Crystal & Space group & Case & Method & Remark & Result & experimental value \\
\hline
GdZnSi & P-6m2 & - & PBEsol & - & volume 19.4 A^3/atom & - \\
PbGeSi$_{6}$C$_{6}$Sn$_{2}$ & Pm & free-standing 2D crystal, 2-layer slab & PBEsol & - & density of states within about 0.2 eV of the Fermi energy 0.178 states/eV per atom & - \\
Sn$_{3}$PbSe$_{2}$S$_{2}$ & P4/mmm & - & PBEsol & - & bulk modulus K 59 GPa & - \\
bcc Fe & Im-3m & Mo substituting for Fe, 1 in 32 & PBEsol & doubtful & substitution energy 0.08 eV & - \\
ordered Sc$_{0.4}$In$_{0.4}$Al$_{0.2}$N & C2/m & neutral N vacancy (next to 2 In and 4 Sc), simulation box of 30 atoms & HSE06 & - & theoretical width of the largest electronic gap close to E$_{F}$ 1.131 eV; theoretical E$_{LUMO}$ − E$_{HOMO}$ 0.000 eV & - \\
Heusler Co$_{2}$MnSi & - & (1 1 0) face, 3.9 Å thick & r2SCAN & - & magnetic moment per atom 1.45 μ_B/atom & - \\
Cs2GeCl6 & Fm-3m & (111) surface, 17.7 Å film & HSE06 & - & CBM depth below vacuum 3.90 eV & - \\
BTaO$_{4}$ & I4$_{1}$/amd & (1 0 0) face, 9.3 Å thick & PBEsol & - & ionization potential (IP) 7.29 eV & - \\
hexagonal GeO$_{2}$ & - & - & rigid-ion Morse (force field) & - & volume 16.6 A^3/atom & volume = 13.54 Å³/atom (298 K, diffraction) \\
InAl$_{2}$P$_{2}$As & P3m1 & Si incorporated on the As sublattice, sublattice concentration 1/9 & HSE06 & doubtful & M$_{tot}$ per cell 1 μ_B & - \\
FeCoTe2 & P-4m2 & sheet, 1 layer & LDA & doubtful: it includes the strain energy of another functional's geometry & ΔE$_{f}$ 0.09 eV/atom & - \\
Ba$_{2}$ZrSnO$_{6}$ & Fm$\bar{3}$m & - & GW (G0W0 from PBE) & - & theoretical band-gap energy 6.10 eV & BaZr0.5Sn0.5O3 (alloy, Pm-3m): band gap = 4.2 eV (UV-vis diffuse reflectance at room temperature) \\
Ni3Ti-type HfPd$_{3}$ & - & (0001) face, 20.9 Å thick & PET-OMAD-S (machine-learned potential) & - & γ$_{surf}$ 1.68 J/m2 & - \\
ordered RuGe$_{0.5}$Si$_{0.5}$ & P2$_{1}$ & - & PET-MAD-S 1.6+D3(BJ) (machine-learned potential) & - & minimum optical phonon frequency ω$_{min}$ at the Γ point (imaginary modes negative) 117.3 1/cm & - \\
Sr$_{2}$NCl & R$\bar{3}$m & O incorporated on the N sublattice, +1% (0001) epitaxial strain, dopant fraction 1/7 & r²SCAN+D3(BJ) & doubtful: it includes the strain energy of another functional's geometry & substitution energy -2.82 eV & - \\
Ca$_{2}$NCl & P$\bar{3}$m1 & (11$\bar{2}$0) face, 3.6 Å thick & PBEsol & - & CBM depth below vacuum 0.69 eV & - \\
WS$_{2}$ & P6$_{3}$/mmc & - & HSE06 & - & theoretical band-gap energy 1.45 eV & band gap = 1.35 eV (layer-type) \\
NaLi$_{5}$Cl$_{4}$Br$_{2}$ & C2/m & - & PBEsol & - & density ρ 2.686 g/cm3; mean nearest-neighbor separation 2.512 Å; lattice constant a 6.502 Å; lattice constant b 11.23 Å; length of lattice vector c 6.491 Å; β (conventional cell) 110.3 deg & - \\
SnSi$_{5}$ & Imm2 & (0 1 0) face, 5.9 Å slab, dangling bonds saturated with H & r2SCAN & - & CBM depth below vacuum 3.12 eV & - \\
rock-salt ScC & - & - & LDA & - & density of states within about 0.4 eV of the Fermi energy 0.685 states/eV per atom & - \\
CdZn3O4 & P3m1 & (11-20) surface, 6.7 Å film & PBEsol+D3 & - & theoretical band-gap energy 1.24 eV & CdZn3O4 (alloy, P63mc): band gap = 2.46 eV (film, near-band-edge luminescence) \\
PtPdSi$_{2}$ & Pmc2$_{1}$ & (0 1 0) face, 6.0 Å thick & PBEsol & - & electron work function 4.94 eV & - \\
w-BN & P6$_{3}$mc & - & r2SCAN & - & ⟨ε$_{∞}$⟩ 4.461; mean long-wavelength refractive index 2.112; extraordinary minus ordinary refractive index 0.035 & BN (hexagonal layered (hBN), P63/mmc): size of the birefringence = 0.9 (single crystal, at 250 nm, optically negative, imaging spectroscopic ellipsometry); BN (phase not stated): electronic permittivity = 4.5 (optical dielectric constant), refractive index = 2.117 (at 589 nm, 4-coordinate polymorph) \\
Si7Ge & P-43m & - & PBE & - & bulk modulus K 85 GPa & - \\